Q: What does DFT-LDA give for trigonal NaLi5P2 in P3m1, trigonal?
A: The modulus of rigidity (Hill average) is 30.94 GPa, the E_VRH is 73.77 GPa, the C11 is 94.83 GPa, the C12 is 21.61 GPa and the C13 is 12.95 GPa.

Q: What does DFT (PBE) give for M'-YTaO4 (-1% [010] uniaxial strain)?
A: The calculated Eg (direct) is 4.380 eV.
As measured, unstrained YTaO4 (C2/c) has a band gap of 5.0 eV (transmittance).

Task: estimate the EAM (force field) result for Au in Fm-3m.
Answer: modulus of rigidity (Hill average) 30.07 GPa, E_VRH 84.43 GPa, C11 168.8 GPa, C12 135.3 GPa and C44 44.49 GPa
In the lab, Au (Fm-3m) shows a shear modulus of 27 GPa (fcc), a Young's modulus of 79 GPa (annealed), a C11 of 186 GPa (fcc), a C12 of 157 GPa (fcc) and a C44 of 42 GPa (cubic, single crystal, 296.5 K).

Q: What does DFT (PBE) give for breithauptite (NiSb) (biaxial ε∥ = +0.75%, (0001) plane)?
A: The D(E) averaged from about 0.2 eV below to about 0.2 eV above EF is 0.590 states/eV per atom, the average Fermi velocity is 6.092 10⁵ m/s, the strain-induced change in total energy is 1.300 meV atom⁻¹ and the avg. in-plane stress (+ = tension) is 1.372 GPa.

Q: What does DFT (PBEsol) give for tetragonal NaNbO3 in P4/mbm (+1% biaxial strain in the (100) plane, other dimensions held)?
A: The average distance from each atom to its closest neighbor is 2.096 Å, the shortest Nb–neighbor distance in the first coordination shell is 1.979 Å and the first-shell Nb bond distance (max.) is 1.996 Å.

Task: estimate the HSE06@PBE result for monoclinic InGa2Al3P6 in Pm, monoclinic (biaxial ε∥ = +0.5%, (010) plane).
Answer: calculated Eg (direct) 2.178 eV

Q: What does LDA+SOC give for orthorhombic Pt2NiSi6 in Immm, orthorhombic?
A: The calculated E_gap is 0.0 eV.

Q: What does PBE+D3(BJ) give for CsHgSb in P63/mmc?
A: The compression modulus is 25 GPa.

Q: What does DFT (PBEsol) give for trigonal InY2AlN4 in P3m1, trigonal (biaxial ε∥ = +1%, (0001) plane)?
A: The directional harmonic mean hole mass ⟨1/mh*⟩⁻¹ is 1.957 m_e, the strain-induced change in total energy is 1.325 meV atom⁻¹ and the avg. in-plane stress (+ = tension) is 1.425 GPa.

Q: What does DFT (PBE) give for MgAg2La in Fm-3m?
A: The D(E) averaged from about 0.2 eV below to about 0.2 eV above EF is 0.940 states/eV per atom and the average Fermi velocity is 3.981 10⁵ m/s.

Task: estimate the AM05 result for tetragonal MnCoNi6 in P4/mmm, tetragonal (remark: doubtful: it includes the strain energy of another functional's geometry).
Answer: E_f 0.0 eV per atom

Task: estimate the PET-OMAD-S (machine-learned potential) result for hexagonal LiAs in P6_3/mmc, hexagonal.
Answer: lowest ω_opt(Γ) (< 0 if imaginary) -94.80 cm^-1

Task: estimate the DFT (PBE) result for hexagonal Ni2AsSb in P-6m2, hexagonal (at 8 gigapascals).
Answer: lowest ω_opt(Γ) (< 0 if imaginary) 134.5 cm^-1

Q: What does GW (G0W0 from PBE) give for monoclinic LiPSe2 in Cc, monoclinic (biaxial ε∥ = +0.8%, (100) plane)?
A: The calculated Eg (direct) is 1.762 eV.

Q: What does DFT (PBE) give for double perovskite Ba2YNbO6 (+0.75% [111] uniaxial strain)?
A: The lowest ω_opt(Γ) (< 0 if imaginary) is -87.00 cm^-1, the ε∞ (isotropic average) is 4.800, the direction-averaged n(0) is 2.191 and the optical birefringence (extraordinary minus ordinary) is 0.002.

Task: estimate the DFT (PBEsol) result for trigonal TiWC in P3m1, trigonal.
Answer: Debye temperature from elastic constants 485.7 K

Task: estimate the DFT-LDA result for Mg2Zn2SeTe3 in Fmm2 (-1.5% uniaxial strain along [100]).
Answer: strain-induced change in total energy 1.120 meV atom⁻¹ and axial stress under uniaxial loading (tensile positive) -0.838 GPa

Task: estimate the DFT (PBEsol) result for monoclinic BaHg2Si2Se7 in Pc, monoclinic (biaxial ε∥ = +1%, (001) plane).
Answer: volume per atom 29 Å³/atom

Q: What does DFT (PBEsol) give for cubic Laves phase ZrZn2?
A: The melting temperature Tm is 1392 K, the ν_VRH is 0.287, the longitudinal sound velocity vl (polycrystalline) is 5.058 km/s, the polycrystalline shear wave velocity is 2.766 km/s and the Debye temperature from elastic constants is 363.6 K.
In the lab, it shows a melting point of 1453 K (quoted from phase-diagram compilations) and a Debye temperature of 327 K (cubic Laves, MgCu2 type, calorimetric, low-temperature heat capacity).

Task: estimate the DFT (PBEsol) result for rock-salt HgTe in Fm-3m.
Answer: volume per atom 27 Å³/atom
When HgTe (F-43m) is measured, the volume is 33.70 Å³/atom (diffraction).

Task: estimate the PET-OMat-S (machine-learned potential) result for Ge3Sc2Se3Te3 in C2/m (+1.6% uniaxial strain along [001], other dimensions held).
Answer: strain-induced change in total energy 1.698 meV atom⁻¹ and axial stress under uniaxial loading (tensile positive) 1.287 GPa

Q: What does DFT (PBE) give for trigonal PbGe7 in P3m1, trigonal (+2.4% [1-100] uniaxial strain)?
A: The average Poisson strain is -0.510 %.

Task: estimate the DFT-LDA result for zinc-blende MgSe in F-43m.
Answer: volume per atom 25 Å³/atom

Task: estimate the r2SCAN meta-GGA result for tetragonal NiSe in P4/nmm, tetragonal.
Answer: D(E) averaged from about 0.2 eV below to about 0.2 eV above EF 1.128 states/eV per atom and average Fermi velocity 3.000 10⁵ m/s

Task: estimate the LAK result for monoclinic SnPbSi in C2/m, monoclinic (lattice fixed to that of SnGeSi).
Answer: D(E) averaged from about 0.2 eV below to about 0.2 eV above EF 0.511 states/eV per atom

Q: What does RPBE give for hexagonal Cr4GaInC2 in P-6m2, hexagonal (remark: doubtful: it includes the strain energy of another functional's geometry)?
A: The E_f is 0.0 eV per atom.

Task: estimate the DFT (PBE) result for tetragonal GeSiO4 in P-42_1m, tetragonal.
Answer: unit cell dimension a 4.356 Å, lattice constant c 5.606 Å, density 5.142 g/cm³ and average distance from each atom to its closest neighbor 1.803 Å

Task: estimate the DFT (PBE) result for orthorhombic KLaTi2O6 in Amm2, orthorhombic (+1% [001] uniaxial strain).
Answer: total (electronic + ionic) dielectric constant 153

Q: What does DFT (PBEsol) give for Zn4Te3S in Cm (+2% uniaxial strain along [010])?
A: The first-shell S bond distance (max.) is 2.466 Å and the average Poisson strain is -0.579 %.

Q: What does PET-MAD-S 1.6 (machine-learned potential) give for rhombohedral ScBN2 in R3m, rhombohedral (lattice fixed to that of InBN2) (remark: without LO-TO splitting)?
A: The highest-frequency Γ mode without LO–TO splitting is 986 cm^-1.

Task: estimate the DFT (PBE) result for monoclinic AgP2 in P2_1/c, monoclinic.
Answer: shortest Ag–neighbor distance in the first coordination shell 2.503 Å and first-shell Ag bond distance (max.) 2.834 Å

Task: estimate the revPBE result for B2 TiCu (initialized in the CsCl-type phase) (remark: doubtful: it includes the strain energy of another functional's geometry).
Answer: total-energy difference E − E_P-6m2 -139.8 meV atom⁻¹